Simulation summary

Calculations on Hf$_{2}$GaC in P6$_{3}$/mmc, no. 194 with DFT-PBEsol yield a DOS within ~0.2 eV of E$_{F}$ of 0.296 states/eV per atom, a Hill-averaged shear modulus G$_{H}$ of 108.4 GPa, a Hill Young's modulus E$_{H}$ of 261.9 GPa, a c$_{11}$ of 311.0 GPa, a c$_{12}$ of 77.02 GPa and a c$_{13}$ of 77.02 GPa. With DFT-PBEsol, we obtain for Ta4Ru in I4/m a cell volume per atom of 16.7 Å3/atom. Calculations on a (1 0 0) slab of HfCu$_{4}$Zn$_{4}$ in I4/mmm, no. 139 (film thickness 8.4 Å) with DFT-HSE06 yield an electron work function of 4.41 eV. With rev-vdW-DF2, we obtain for Mg2GeO4 in Fddd a harmonic average of the effective mass of holes over crystal directions of 1.518 m0. Calculations on B$_{7}$N$_{5}$P$_{2}$ in R3m, no. 160 with GFN1-xTB (tight binding) yield a DOS within ~0.4 eV of E$_{F}$ of 0.009 states/eV per atom. Calculations on a (1 0 0) slab of CdSeO$_{4}$ in Pmn2$_{1}$, no. 31 (film thickness 13.1 Å) with LAK yield an IP of 8.30 eV. Calculations on MnZrS$_{3}$ in P2$_{1}$/m, no. 11 with PBEsol+SOC yield a DOS within ~0.2 eV of E$_{F}$ of 0.281 states/eV per atom, a max. atomic spin moment m$_{s}$ of 4.046 Bohr magnetons and a maximum absolute m$_{orb}$ over all atomic sites of 0.004 Bohr magnetons. With DFT-HSE06, we obtain for a (3 1 1) slab of L12 Au$_{3}$Cu (film thickness 7.2 Å) a DOS within ~0.2 eV of E$_{F}$ of 0.221 states/eV per atom. With DFT (LDA), we obtain for a neutral B interstitial defect (B$_{i}$) in Au$_{5}$InGe in P4/mmm, no. 123 (28-atom supercell, elemental reference states) (remark: doubtful: it includes the strain energy of another functional's geometry) a formation energy of 1.29 eV. Calculations on a (11$\bar{2}$0) slab of Cd$_{4}$ZnO$_{5}$ in R3m, no. 160 (film thickness 5.2 Å) with HISS yield a computed energy gap of 2.76 eV. In the lab, Cd0.8Zn0.2O (alloy, Fm-3m) shows an optical gap of 2.52 eV (film, Optical gap). Calculations on F-site H (H$_{F}$) in K$_{2}$TlGaF$_{6}$ in R$\bar{3}$, no. 148 (1/18 substitution) with r²SCAN+rVV10 yield a computed widest DOS gap near the Fermi level E$_{F}$ of 4.483 eV and a computed occupied-unoccupied gap of 4.483 eV. With GAM, we obtain for Hf-site Zr (Zr$_{Hf}$) in HfSb$_{2}$ in I4/mcm, no. 140 (1/8 substitution) (remark: doubtful: it includes the strain energy of another functional's geometry) an energy of substitution of -0.42 eV. Calculations on Al-site Ge (Ge$_{Al}$) in ScAl$_{2}$Si in P4/mmm, no. 123 (1/16 substitution) with MACE-MPA-0 (machine-learned potential) yield an energy of substitution of 0.23 eV. Calculations on CaHfIr in P4/nmm with DFT-r2SCAN yield a cell parameter a of 4.506 angstrom, a cell parameter along the c axis of 7.214 angstrom, a density of 9.315 g cm⁻³, an average distance from each atom to its closest neighbor of 2.824 angstrom and a closest atom–atom distance of 2.650 angstrom. With DFT (LDA), we obtain for TiV$_{2}$Mo in F$\bar{4}$3m, no. 216 a DOS within ~0.2 eV of E$_{F}$ of 1.812 states/eV per atom and an average Fermi velocity of 3.552 10⁵ m/s. Calculations on a neutral vacant Co site (Va$_{Co}$) (next to 11 Co and 1 Ta) in TaCo$_{8}$ in I4/mmm, no. 139 (27-atom simulation cell, Ta-rich chemical potentials) with DFT-PBEsol yield a formation energy of 2.06 eV. With DFT-PBEsol, we obtain for the (001) surface of RuNiSi in Pnma (10.4 Å film) an electron work function of 4.80 eV. Calculations on Ni-site Na (Na$_{Ni}$) in NiSi$_{2}$ in Fm$\bar{3}$m, no. 225 (1/8 substitution) with DFT-HSE06 yield a DOS within ~0.4 eV of E$_{F}$ of 0.196 states/eV per atom. With optB88-vdW, we obtain for a (0 1 0) slab of ZrTe$_{2}$ in C2/m, no. 12 (film thickness 11.6 Å) a DOS within ~0.2 eV of E$_{F}$ of 0.316 states/eV per atom. Calculations on Cd substituting for Mg in Mg2Pd5Al in Pbam (1 in 8) with r²SCAN+SOC yield a DOS within ~0.4 eV of E$_{F}$ of 0.232 states/eV per atom. With DFT-PBEsol, we obtain for yttrium at the terbium position (Y_Tb) in TbCu4In in F-43m, No. 216 (1 in 4) a DOS within ~0.4 eV of E$_{F}$ of 0.886 states/eV per atom, a DOS spin polarization near E$_{F}$ of -81.60 %, a net spin magnetisation per cell of 18.04 Bohr magnetons and a max. atomic spin moment m$_{s}$ of 5.874 Bohr magnetons. Calculations on Zr substituting for Hf in Hf2Ni3Cu4 in C2/m (1 in 8) with DFT (LDA) yield a DOS within ~0.4 eV of E$_{F}$ of 0.540 states/eV per atom. With SOGGA, we obtain for Hf$_{2}$SiGeO$_{8}$ in I$\bar{4}$m2, no. 119 a cell volume per atom of 11.1 Å3/atom. Calculations on a (11$\bar{2}$0) slab of CoNiCuAl$_{2}$ in P3m1, no. 156 (film thickness 7.8 Å) with DFT-r2SCAN yield an average distance from each atom to its closest neighbor of 2.370 angstrom, a slab thickness between the outermost nuclei of 6.013 angstrom and a closest atom–atom distance of 2.301 angstrom.